Simulation summary

Compound  Space group  System  experimental value  Functional  Remark  Result
InGa3AsSb3  No. 6  -  -  DFT (PBEsol)  -  calculated energy band gap 0.00 eV
SrMg2Sn2 intermetallic  No. 139  -  -  DFT (r2SCAN)  without LO-TO splitting  ω_max(Γ) 299 cm⁻¹
TiSi4C5  P3m1  -  -  RS-DDH  -  calculated direct band gap 2.230 eV
K3H2F  No. 164  -  -  DFT (LDA)  -  V/N 18.7 Å³/atom
MnCoRhSn intermetallic  No. 47  -  -  hybrid DFT (HSE06)  doubtful: it relaxed to a cell whose proportions differ from the given one's by over 8%; without LO-TO splitting  ω_max(Γ) 232 cm⁻¹
strontium niobium oxide Sr2NbO4  No. 139  P = 20 GPa  -  DFT (r2SCAN)  -  average DOS within approximately ±0.2 eV of the Fermi level 0.349 states/eV per atom
ordered PbS0.2Te0.8  No. 12  -  -  SevenNet-l3i5 (machine-learned potential)  -  GH 20.80 GPa; modulus of elasticity (Hill average) 52.96 GPa; ν_VRH 0.273; polycrystalline longitudinal elastic wave velocity vl 2.920 km s⁻¹; shear sound speed (polycrystalline) 1.632 km s⁻¹; Debye temperature ΘD from the average sound velocity 167.7 K
TiS  P-6m2  +1.5% shear strain between [1-100] and [0001]  -  DFT (LDA)  without LO-TO splitting  ω_max(Γ) 401 cm⁻¹
CV2  No. 164  shear strain of +1.8% between the [0001] and [1-100] directions  -  hybrid DFT (HSE06)  -  average DOS within approximately ±0.2 eV of the Fermi level 0.291 states/eV per atom; Fermi-surface average of vF 2.846 10⁵ m/s; energy relative to the unstrained structure 0.325 meV per atom; shear stress τ 0.716 GPa
BN  No. 187  P = 1.5 GPa  BN (P-6m2) at ambient pressure: optical gap 6.04 eV (deep-UV cryogenic micro-photoluminescence of the exciton)  HSE12  -  calculated energy band gap 6.05 eV
clausthalite (PbSe)  -  [111] axis strained uniaxially by -3.6%  -  N12  -  energy relative to the unstrained structure 5.553 meV per atom; uniaxial stress σ (positive in tension) -1.599 GPa
rubidium gold iodide Rb3AuI2  No. 139  -  -  r2SCAN-L  -  conduction-band effective mass 0.63 m0
rubidium strontium cadmium sulfide Rb2SrCd2S4  No. 12  -1% (001) biaxial strain  -  DFT (r2SCAN)  -  V/N 28.6 Å³/atom
Ta  Im-3m  +2.25% shear strain between [110] and [001]  -  DFT (r2SCAN)  -  mean NN distance 2.832 Å; shortest Ta nearest-neighbour distance 2.832 Å; first-shell Ta bond distance (max.) 2.893 Å
Ti2CoAl8 intermetallic  No. 123  constrained to the Zr2CoAl8 lattice  -  HISS+SOC  -  average DOS within approximately ±0.4 eV of the Fermi level 0.341 states/eV per atom
Mg2Cd2BeTe5  R3m  -  -  HISS+SOC  -  calculated energy band gap 2.30 eV
Ba2P  Fm-3m  -  -  HISS+SOC  -  lowest optical-branch frequency at the BZ center (negative for an imaginary mode) 80.31 cm⁻¹
Cu4ZnAl intermetallic  No. 12  -1.5% (100) biaxial strain  -  hybrid DFT (HSE06)  -  average DOS within approximately ±0.2 eV of the Fermi level 0.221 states/eV per atom; energy relative to the unstrained structure 4.109 meV per atom; mean in-plane stress (negative in compression) -3.257 GPa
K2Bi2O2SSe  No. 99  -  -  DFT (r2SCAN)  -  conduction-band effective mass 0.26 m0
YCuOS  No. 166  -  -  SevenNet-l3i5 (machine-learned potential)  -  second-order elastic constant C44 45.37 GPa; ν_VRH 0.327; polycrystalline longitudinal elastic wave velocity vl 5.798 km s⁻¹; shear sound speed (polycrystalline) 2.941 km s⁻¹; Debye temperature ΘD from the average sound velocity 392.7 K
cesium titanium fluoride Cs2TiF6  No. 164  constrained to the Cs2HfF6 lattice  -  DFT (r2SCAN)  doubtful: two programs disagree under PBEsol  low-frequency dielectric constant 8.7
Ba3PCl3  Pm-3m  on the lattice of Sr3PCl3  -  SCAN0  -  calculated direct band gap 1.936 eV
RbCdInI6  P312  -  -  r2SCAN+D3(BJ)-ATM  without LO-TO splitting  ω_max(Γ) 148 cm⁻¹
PdFeOTe  P4/nmm  at 4.5 GPa  -  N12-SX  -  calculated energy band gap 0.00 eV